compound; space group; system; functional; remark; result; measured
Hg2AsI; R3m; -; PBEsol; -; density of states within about 0.2 eV of the Fermi energy 0.094 states/eV per atom; -
SrCd2Sb2; P-3m1; -; PBEsol; -; density of states within about 0.2 eV of the Fermi energy 0.024 states/eV per atom; -
CoRh; P-6m2; -; PBEsol; -; "density of states within about 0.2 eV of the Fermi energy 1.187 states/eV per atom; Fermi velocity averaged over the Fermi surface 3.435 10⁵ m/s; spin polarisation near the Fermi level -5.15 %; Hill-averaged shear modulus G_H 126.3 GPa; modulus of elasticity (Hill average) 323.1 GPa; stiffness matrix element C11 437.5 GPa"; -
WMoP2Br2; P-6m2; -; r2SCAN+rVV10; -; density of states within about 0.2 eV of the Fermi energy 1.004 states/eV per atom; -
TiMoN2; P-3m1; -; PBEsol; doubtful; density of states within about 0.2 eV of the Fermi energy 0.259 states/eV per atom; -
Ag3In3Sn2; Pmm2; at 1 GPa; PBE; -; density of states within about 0.2 eV of the Fermi energy 0.369 states/eV per atom; -
Co3Ge2PtSi2; Amm2; -; PBE; -; "density of states within about 0.2 eV of the Fermi energy 0.616 states/eV per atom; spin polarisation near the Fermi level -46.03 %; max. atomic spin moment m_s 0.505 μB"; -
strontium peroxide; Fm-3m; at 4 GPa; PBEsol; doubtful: a missing or small moment may come from starting with too little spin, or none; "density of states within about 0.2 eV of the Fermi energy 2.453 states/eV per atom; Fermi velocity averaged over the Fermi surface 1.602 10⁵ m/s; enthalpy difference with respect to the I4/mmm structure 875.3 meV per atom"; -
Ti3Zn; Pm-3m; -; TPSS; -; density of states within about 0.2 eV of the Fermi energy 1.086 states/eV per atom; -
Al6Ni2Rh; C2/m; at 15 GPa; optB88-vdW; doubtful; density of states within about 0.2 eV of the Fermi energy 0.401 states/eV per atom; -
cubic O3SrV; -; -; PBE; -; "density of states within about 0.2 eV of the Fermi energy 0.339 states/eV per atom; spin polarisation near the Fermi level 15.06 %; max. atomic spin moment m_s 0.260 μB"; -
AuO2Pb; P6_3/mmc; +0.8% uniaxial strain along [0001]; PBE; -; "density of states within about 0.2 eV of the Fermi energy 0.372 states/eV per atom; strain energy per atom 0.466 meV per atom; σ (uniaxial, tension positive) 0.930 GPa"; -
ordered Ta0.5Nb0.5Co3; P4/mmm; -1% uniaxial strain along [100]; PBE; -; density of states within about 0.2 eV of the Fermi energy 0.915 states/eV per atom; -
CGeSiSn; P3m1; at 1 GPa; LDA; -; density of states within about 0.2 eV of the Fermi energy 0.180 states/eV per atom; -
In3Ni2; P-3m1; -; revPBE; -; density of states within about 0.2 eV of the Fermi energy 0.366 states/eV per atom; -
TlMnLaMoO6; F-43m; on the lattice of TlMgLaMoO6; AM05; -; "density of states within about 0.2 eV of the Fermi energy 0.356 states/eV per atom; spin polarisation near the Fermi level 5.34 %; max. atomic spin moment m_s 3.661 μB"; -
Ge2Sn; I-4m2; -; PBE; -; density of states within about 0.2 eV of the Fermi energy 0.076 states/eV per atom; -
Co; Fm-3m; at 10 GPa; r2SCAN; -; "density of states within about 0.2 eV of the Fermi energy 0.668 states/eV per atom; Fermi velocity averaged over the Fermi surface 5.295 10⁵ m/s; spin polarisation near the Fermi level -63.72 %; max. atomic spin moment m_s 1.842 μB"; Co (cubic close-packed (fcc), nanocrystalline, Fm-3m): ordered moment = 1.8 μB (film, 21.6 nm, for Co, 300 K, SQUID magnetometry)
ordered NiPtGe0.5Si1.5; Pm; -0.8% uniaxial strain along [010]; r2SCAN; doubtful: the k-mesh, or the interpolation on it, may be too coarse; density of states within about 0.2 eV of the Fermi energy 0.274 states/eV per atom; -
Al2Cu3Ni3; P-4m2; -; PBE; -; density of states within about 0.2 eV of the Fermi energy 0.331 states/eV per atom; -
CuO2Sn; P4mm; -; rVV10; doubtful; density of states within about 0.2 eV of the Fermi energy 0.358 states/eV per atom; -
Si2Sn; P-3m1; on the lattice of GeSi2; revPBE; -; density of states within about 0.2 eV of the Fermi energy 0.251 states/eV per atom; -
HfW; Pm-3m; -; WC; -; "density of states within about 0.2 eV of the Fermi energy 1.567 states/eV per atom; Fermi velocity averaged over the Fermi surface 5.028 10⁵ m/s"; -
ordered In0.5Al0.5Sb; Amm2; +4.5% shear strain between [100] and [010]; PBE+D3(BJ); doubtful: it relaxed to a cell whose proportions differ from the given one's by over 8%; "density of states within about 0.2 eV of the Fermi energy 0.356 states/eV per atom; strain energy per atom 4.197 meV per atom; tangential stress 1.231 GPa"; -